Simulation summary

cubic W2CrFe (Fm-3m, no. 225), on the lattice of Ta2CrFe by WC (remark: doubtful) → average Fermi velocity 2.207 10⁵ m/s
rhombohedral Ga6BAs7 (R3m, no. 160) by r²SCAN → theoretical minimum direct band gap 0.184 eV
trigonal ordered Mg0.25Zn0.75Se (P3m1, no. 156) by PET-OMat-S (machine-learned potential) → volume per atom 24.4 A^3/atom
rhombohedral NaInO2 (R3m, no. 160) by PBEsol → theoretical minimum direct band gap 1.897 eV [experiment: NaInO2 (R-3m): band gap 3.9 eV (powder)]
AgAlS2 (P3m1) by PBE0 → theoretical VBM–CBM gap 3.53 eV [experiment: AgAlS2 (I-42d): band gap 3.13 eV (single crystal, room-temperature gap)]
rhombohedral MgSc2HfO6 (R3, no. 146) by GW (G0W0@HSE06) → theoretical minimum direct band gap 7.466 eV
Cd3Mg5S6Se2 (P3m1) by r²SCAN → density 3.422 g/cm3, mean nearest-neighbor separation 2.492 Å, lattice parameter a 4.111 Å, unit cell dimension c 26.82 Å, mean distance d_avg of the 4 nearest atoms from the Mg site 2.492 Å
hexagonal ordered CaAg4Zn0.5Hg0.5 (P-6m2, no. 187), on the lattice of Sr2Ag8ZnHg by r²SCAN → theoretical VBM–CBM gap 0.00 eV